Mn2NAs (P-6m2); DFT (LDA); mean atomic volume 10.1 A^3/atom
beta-NiMn, (001) biaxial strain, ε = -2%; PET-OMat-S (machine-learned potential); mean atomic volume 12.3 A^3/atom [expt.: unstrained NiMn (Pm-3m): volume = 13.23 Å³/atom (diffraction)]
Ag2CuIn (P3m1), +0.75% biaxial strain in the (0001) plane; PET-MAD-S 1.6 (machine-learned potential); mean atomic volume 17.6 A^3/atom
Ge3Si3N8 (Imm2), (001) biaxial strain, ε = -0.75%; DFT-PBEsol; mean atomic volume 9.1 A^3/atom
SnSi3O8 (Fmm2), P = 3 GPa; rigid-ion Morse (force field); mean atomic volume 19.8 A^3/atom
Cs2LiScCl6 (Fm-3m), P = 4 GPa; DFT-PBE; mean atomic volume 24.6 A^3/atom [expt.: Cs2LiScCl6 (R-3m) at ambient pressure: volume = 27.66 Å³/atom (diffraction)]
Hg4Te3Se (P-43m); DFT (LDA); mean atomic volume 32.2 A^3/atom
spinel magnesium gallate (Fd-3m), (001) biaxial strain, ε = -1%; GFN1-xTB (tight binding); mean atomic volume 11.0 A^3/atom
TiTaVSi6 (P2); DFT-PBEsol; mean atomic volume 13.6 A^3/atom
Pt4C (Pm-3m); DFT-PBE; mean atomic volume 14.4 A^3/atom
TaWC2 (R-3m), +0.8% [1-100] uniaxial strain; PET-OMat-S (machine-learned potential); mean atomic volume 10.9 A^3/atom
SrFeO2 (P4/mmm), ferromagnetic order; DFT (LDA); mean atomic volume 12.3 A^3/atom [expt.: SrFeO2 (P4/mmm): volume = 13.84 Å³/atom (diffraction)]
TiNbAlC (P-6m2), (0001) biaxial strain, ε = +1%; optB88-vdW; mean atomic volume 14.5 A^3/atom
TaZr2SnSe3S5 (P3m1); PBE+D3(BJ); mean atomic volume 21.8 A^3/atom
NbW2 (I4/mmm); PET-OMat-S (machine-learned potential); mean atomic volume 16.8 A^3/atom
VMoN2 (P4/mmm), at 3 GPa; DFT-PBEsol; mean atomic volume 9.2 A^3/atom
Pb3Zr2SnO9 (Pm); DFT (r2SCAN); mean atomic volume 14.4 A^3/atom
CdCl2-type nickel chloride, (0001) biaxial strain, ε = +1%; rev-vdW-DF2; mean atomic volume 19.7 A^3/atom [expt.: unstrained NiCl2 (R-3m): volume = 20.31 Å³/atom (diffraction)]
Ag3Cu3In2 (Pmm2); DFT-PBE; mean atomic volume 16.8 A^3/atom
CdMnSe2 (R3m); PET-OMat-S (machine-learned potential); mean atomic volume 27.8 A^3/atom
nickel disilicide (I4/mcm), (001) biaxial strain, ε = +2.4%; GFN1-xTB (tight binding); mean atomic volume 14.8 A^3/atom [expt.: unstrained NiSi2 (Fm-3m): volume = 13.17 Å³/atom (diffraction)]
AgCu5Al6 (Pmmm); MACE-MPA-0 (machine-learned potential); mean atomic volume 14.0 A^3/atom
Ni5Ge3 (C2/c), P = 20 GPa; PW91; mean atomic volume 11.5 A^3/atom
Hg7Se2Te5 (R3m); PET-OMat-S (machine-learned potential); mean atomic volume 35.2 A^3/atom
Mo5B2Si (I4/mcm), (001) biaxial strain, ε = +1.2%; MACE-MPA-0 (machine-learned potential); mean atomic volume 12.7 A^3/atom [expt.: unstrained Mo5B2Si (I4/mcm): volume = 12.47 Å³/atom (diffraction)]
TiTaCo2 (P4/mmm); EAM (force field); mean atomic volume 14.0 A^3/atom
Nb2Si3C5 (R3m), P = 6 GPa; DFT-PBEsol; mean atomic volume 11.4 A^3/atom
silica (I-4); DFT-PBE; mean atomic volume 16.5 A^3/atom [expt.: SiO2 (P3221): volume = 12.56 Å³/atom (298 K, diffraction)]
CaSrZr2O6 (Amm2); rigid-ion Morse (force field); mean atomic volume 14.3 A^3/atom
MgZnS2 (P4/mmm); PET-MAD-S 1.6 (machine-learned potential); mean atomic volume 16.9 A^3/atom
WMoAl10 (P312), -0.75% [1-100] uniaxial strain; DFT (LDA); mean atomic volume 14.8 A^3/atom
potassium yttrium tetrafluoride (R-3m), -3.6% [11-20] uniaxial strain; PET-MAD-S 1.6 (machine-learned potential); mean atomic volume 15.6 A^3/atom [expt.: unstrained KYF4 (P32): volume = 15.83 Å³/atom (293 K, diffraction)]